Calculated properties

Within DFT-PBEsol, the (11-20) face of GaMgO4Sc (No. 160) (film thickness 4.9 Å) is found to have a CBM depth below vacuum of 2.57 eV.
A neutral Cd-on-Hg antisite (site 2 of 3) in Cd2Hg3ZnTe6 (P3m1) (36-atom cell, from the pure elements) was studied in DFT (r2SCAN) (remark: doubtful), where its formation energy equals -0.73 eV.
Within DFT-PBE, the (100) surface of tetragonal SrTiO3 (I4/mcm) (8.3 Å film) is found to have a VBM depth below vacuum of 6.07 eV. Measurements on SrTiO3 (cubic perovskite, Pm-3m) find an ionisation energy of 7.5 eV ((001) face, photoelectron spectroscopy).
Within SCAN, a (0001) film of Al2O3 (about 9 Å thick, with In for the outermost Al) is found to have a CBM depth below vacuum of 2.28 eV.
A two-dimensional structure of CrSiTe3 (No. 148) (1L nanosheet) was studied in rev-vdW-DF2, where its electron effective mass m* equals 0.64 mₑ.
AlGaIn2O6 (No. 146) was studied in DFT (LDA), where its ΔH_f equals -2.22 eV atom⁻¹.
Within DFT-PBE, the (0001) face of alpha-Co (film thickness 10.1 Å) is found to have a mean nearest-neighbour distance of 2.440 Å, a film thickness measured between the outermost atomic centers of 7.969 Å and a minimum interatomic distance of 2.428 Å.
Within DFT-PBEsol, a tin-on-aluminum substitution (Sn(Al)) in AlIn2O6Sc (No. 146) (substitution level 1/4) is found to have a ΔE_sub of 4.65 eV.
Pb2TeS (P4/mmm) was studied in DFT-PBE, where its crystallographic density D_x equals 7.528 g/cc, its mean nearest-neighbour distance equals 3.163 Å, its average distance from S to its 6 nearest neighbors equals 3.163 Å and its average distance from Te to its 6 nearest neighbors equals 3.163 Å.
LiS2Sb (No. 15) was studied in DFT-PBE (remark: doubtful: it includes the strain energy of another functional's geometry), where its ΔH_f equals -0.67 eV atom⁻¹.
Within DFT-PBEsol, Si2CGe (Pmn21) is found to have a lattice parameter a of 3.379 Å, a b-axis length of 7.147 Å, a lattice parameter c of 4.864 Å, a crystallographic density D_x of 3.981 g/cc, a mean nearest-neighbour distance of 2.015 Å and a minimum interatomic distance of 1.907 Å.
Within HSE06@PBE, O5Ta2 (No. 65) is found to have a calculated direct band gap of 4.537 eV. As measured, O5Ta2 (Amm2) has a band gap of 4.0 eV (powder, diffuse reflectance).
As substituting for S in PtS (P42/mmc) (under -1% of biaxial strain in the (001) plane, 1 in 16) was studied in GFN1-xTB (tight binding), where its calculated occupied-unoccupied gap equals 0.000 eV.
The (11-20) face of GeSi2Sn (No. 160) (4.1 Å layer with hydrogen surface passivation) was studied in DFT-PBEsol, where its CBM depth below vacuum equals 3.06 eV.
An aluminum-on-zinc substitution (Al(Zn)) (site 2 of 2) in Mg4O7Zn3 (No. 166) (dopant: Al, 11.1%) was studied in DFT-PBE, where its lattice parameter a equals 3.038 Å, its lattice parameter c equals 52.05 Å, its mean distance between the dopant and its 6 nearest neighbours equals 1.973 Å and its relative variation of the volume per atom equals 0.518 %.
Within DFT-PBEsol, a mercury-on-aluminum substitution (Hg(Al)) (site 1 of 4) in Al2InN3 (No. 156) (substitution level 1/12) is found to have a ΔE_sub of 6.27 eV.